Calculated properties

LuScSi2O7 in #5 by r²SCAN → formation energy -3.47 eV/atom
PbBeSSe in Pmm2 by r²SCAN → formation energy -0.55 eV/atom
Ti3NbAl2C2 in #187 by LDA → formation energy -0.74 eV/atom
Y2Se2Te in I-4m2 by GGA-PBE → formation energy -1.53 eV/atom
In2GaAlSb4 in Cm by revPBE (remark: doubtful: it includes the strain energy of another functional's geometry) → formation energy -0.13 eV/atom
Zr4AlSn in #187 by GGA-PBEsol → formation energy -0.46 eV/atom
CuZnFe4O8 in R3m by PBE+U → formation energy -1.58 eV/atom
TaNbMo2C2 in #156, P3m1 atomic arrangement with 10% mixed pairs by AM05 (remark: doubtful: it includes the strain energy of another functional's geometry) → formation energy -0.39 eV/atom
Sn3N4 in P31c by GGA-PBEsol → formation energy 0.20 eV/atom
HfTiS4 in #115 by GGA-PBE → formation energy -1.12 eV/atom
AlNbO4 in #88 by GGA-PBE → formation energy -2.77 eV/atom
Sc2In2GaN5 in #160 by GGA-PBE (remark: doubtful: it includes the strain energy of another functional's geometry) → formation energy -0.60 eV/atom
cristobalite-type GeO2 in #92 by GGA-PBEsol → formation energy -1.61 eV/atom [measured: GeO2 (hexagonal, P3121): formation enthalpy -132.6 kcal/mol, or -1.917 eV/atom]
rock-salt ZnTe in Fm-3m by GGA-PBE (remark: doubtful: it includes the strain energy of another functional's geometry) → formation energy -0.15 eV/atom [measured: ZnTe (F-43m): formation enthalpy -119.2 kJ/mol (experimental value from handbooks)]
CuAlMo2Se8 in #3 by GGA-PBEsol → formation energy -0.31 eV/atom
NaCsGeH6 in F-43m by GGA-PBEsol → formation energy 0.02 eV/atom
Ru2AsS in #25 by GGA-PBEsol (remark: doubtful: it includes the strain energy of another functional's geometry) → formation energy -0.03 eV/atom
NbW2MoSe8 in #187 by PBE+D3(BJ) → formation energy -0.65 eV/atom
MnFe2Co in P-6m2 by PET-OMat-S (machine-learned potential) → formation energy 0.04 eV/atom
Li2AuAgZn2 in #187 by RPBE (remark: doubtful: it includes the strain energy of another functional's geometry) → formation energy -0.28 eV/atom
BaSrIn4Bi4 in #164 by RPBE (remark: doubtful: it includes the strain energy of another functional's geometry) → formation energy -0.41 eV/atom
Er4Ni13B4 in #65 by GGA-PBE → formation energy -0.40 eV/atom
cubic perovskite PbZrO3 by GGA-PBE → formation energy -2.45 eV/atom
HfCoSi2 in #51 by SevenNet-l3i5 (machine-learned potential) → formation energy -0.46 eV/atom
Ag2AuAsCl6 in #225 by PET-MAD-S 1.6 (machine-learned potential) → formation energy -0.28 eV/atom
VMnGa5 in Cmmm by GGA-PBE → formation energy -0.17 eV/atom
Pb2InTaO6 in P4/mmm by MACE-MPA-0 (machine-learned potential) → formation energy -1.95 eV/atom
InCuO in Cmme by GGA-PBEsol (remark: doubtful: it includes the strain energy of another functional's geometry) → formation energy -0.46 eV/atom
CdCuO2 in #129 by rev-vdW-DF2 → formation energy -0.63 eV/atom
Ba2CrAsO6 in #225 by PBE+U → formation energy -2.49 eV/atom
AgGa4 in Ccce by PET-OMat-S (machine-learned potential) → formation energy 0.03 eV/atom
Co7GeSi in #156 by PET-OMat-S (machine-learned potential) → formation energy -0.14 eV/atom